Within DFT-PBEsol, NiCuAl3 [P3m1, No. 156] is found to have a phonon-limited resistivity at 300 K of 4.9 μΩ cm.
AlB2-type niobium diboride [P6/mmm, No. 191] (at 4 gigapascals) was studied in DFT-PBEsol, where its phonon-limited resistivity at 300 K equals 8.0 μΩ cm. When NbB2 (P6/mmm) at ambient pressure is measured, the resistivity is 12 μΩ cm (293 K).
Zr2TaC2N [P-3m1, No. 164] was studied in DFT-PBEsol, where its phonon-limited resistivity at 300 K equals 17.8 μΩ cm.
Within DFT-PBEsol, tantalum diantimonide [I4/mcm, No. 140] is found to have a phonon-limited resistivity at 300 K of 35.3 μΩ cm.
Within DFT-PBEsol, VZrC2 [P-6m2, No. 187] (at the lattice parameters of VTaC2) is found to have a phonon-limited resistivity at 300 K of 15.1 μΩ cm.
Within DFT-PBEsol, Ti2GaC MAX phase [P63/mmc] (remark: doubtful) is found to have a phonon-limited resistivity at 300 K of 13.4 μΩ cm.
purple plague (AuAl2) [Fm-3m] (at 7.5 GPa) was studied in DFT-r2SCAN, where its phonon-limited resistivity at 300 K equals 5.4 μΩ cm. Experiment gives AuAl2 (face-centred cubic, Fm-3m) at ambient pressure a resistivity of 7.9 μΩ cm.
Within DFT-PBEsol, Ta3VC2 [P3m1, No. 156] is found to have a phonon-limited resistivity at 300 K of 25.7 μΩ cm.
Within DFT-PBEsol, NiCuAl [P3m1] is found to have a phonon-limited resistivity at 300 K of 7.8 μΩ cm.
Nb2C [P-3m1] (at 3 GPa) was studied in DFT-PBEsol (remark: doubtful), where its phonon-limited resistivity at 300 K equals 33.8 μΩ cm. Measurements on Nb2C (hcp, P63/mmc) at ambient pressure find a resistivity of 65 μΩ cm (298 K).
Ta3HfC4 [P4/mmm, No. 123] was studied in DFT-PBEsol, where its phonon-limited resistivity at 300 K equals 19.5 μΩ cm.
iridium dioxide [P42/mnm, No. 136] (at 3 gigapascals) was studied in DFT-PBEsol, where its phonon-limited resistivity at 300 K equals 7.7 μΩ cm. As measured, IrO2 (P42/mnm) at ambient pressure has a resistivity of 50 μΩ cm (300 K).
VGeSi [I4mm, No. 107] was studied in DFT-r2SCAN, where its phonon-limited resistivity at 300 K equals 12.9 μΩ cm.
HfZrBSi [P4/mmm] was studied in DFT-r2SCAN, where its phonon-limited resistivity at 300 K equals 12.0 μΩ cm.
MoCu [P4/mmm, No. 123] was studied in DFT-PBEsol (remark: doubtful), where its phonon-limited resistivity at 300 K equals 10.2 μΩ cm.
yttrium diboride [P6/mmm, No. 191] (at the lattice parameters of ScB2) was studied in DFT-PBEsol, where its phonon-limited resistivity at 300 K equals 16.3 μΩ cm. When unstrained YB2 (phase not stated) is measured, the resistivity is 39 μΩ cm (298 K, probably sintered sample).
Within DFT-PBEsol, AgAl4 [I4/mmm, No. 139] is found to have a phonon-limited resistivity at 300 K of 5.4 μΩ cm.
Within DFT-r2SCAN, CsCl-type ScMg is found to have a phonon-limited resistivity at 300 K of 21.8 μΩ cm.
Within DFT-PBEsol, MAX-phase Ti2CGe ((0001) biaxial strain, ε = +2%) is found to have a phonon-limited resistivity at 300 K of 17.9 μΩ cm. When unstrained Ti2CGe (211 MAX phase, P63/mmc) is measured, the resistivity is 30 μΩ cm (300 K).
EuGe2-type CaSi2 [P-3m1] was studied in DFT-PBEsol, where its phonon-limited resistivity at 300 K equals 21.5 μΩ cm. When CaSi2 (3-layer polytype, R-3m) is measured, the resistivity is 33.2 μΩ cm (polycrystal, 273 K).
δ-AuSn [P63/mmc, No. 194] (at 6 gigapascals) was studied in DFT-PBEsol, where its phonon-limited resistivity at 300 K equals 10.2 μΩ cm. Experimentally, AuSn (P63/mmc) at ambient pressure has a resistivity of 8 μΩ cm (298 K).
Within DFT-r2SCAN, Mo3Ni [Pm-3m] is found to have a phonon-limited resistivity at 300 K of 12.4 μΩ cm.
Within DFT-r2SCAN, titanium diboride [P6/mmm, No. 191] (at the lattice parameters of MgB2) is found to have a phonon-limited resistivity at 300 K of 10.0 μΩ cm. In experiments on unstrained TiB2 (C32 hexagonal, P6/mmm), the resistivity is 9 μΩ cm.
rock-salt hafnium monocarbide was studied in DFT-r2SCAN, where its phonon-limited resistivity at 300 K equals 13.1 μΩ cm. Measurements on HfC (Fm-3m) find a resistivity of 40 μΩ cm (cubic, 293 K).
Within DFT-r2SCAN, AuCu3-type YPt3 is found to have a phonon-limited resistivity at 300 K of 13.9 μΩ cm.
Within DFT-PBEsol, TiTaNbC3 [I4mm, No. 107] is found to have a phonon-limited resistivity at 300 K of 16.1 μΩ cm.
AuCu3-type ScIn3 [Pm-3m, No. 221] (at the lattice parameters of YIn3) was studied in DFT-PBEsol, where its phonon-limited resistivity at 300 K equals 18.6 μΩ cm.
Within DFT-PBEsol, rock-salt titanium monocarbide [Fm-3m, No. 225] (uniaxial strain ε = -1% along [111]) is found to have a phonon-limited resistivity at 300 K of 11.9 μΩ cm. In experiments on unstrained TiC (cubic, Fm-3m), the resistivity is 52.5 μΩ cm.
Within DFT-r2SCAN, vanadium [Im-3m, No. 229] ((001) biaxial strain, ε = -1%) (remark: doubtful) is found to have a phonon-limited resistivity at 300 K of 29.1 μΩ cm. Experiment gives unstrained V (bcc, Im-3m) a resistivity of 20 μΩ cm (298 K).
Within DFT-PBEsol, Nb3ZrN4 [P-6m2, No. 187] is found to have a phonon-limited resistivity at 300 K of 23.5 μΩ cm.
Within DFT-PBEsol, fcc Ca [Fm-3m] (-4.5% biaxial strain in the (001) plane) (remark: doubtful) is found to have a phonon-limited resistivity at 300 K of 13.5 μΩ cm. When unstrained Ca (fcc, Fm-3m) is measured, the resistivity is 3.6 μΩ cm (295 K).
Within DFT-PBEsol, ordered Mo0.5W0.5C [P-6m2, No. 187] (at the lattice parameters of TaWC2) is found to have a phonon-limited resistivity at 300 K of 12.0 μΩ cm.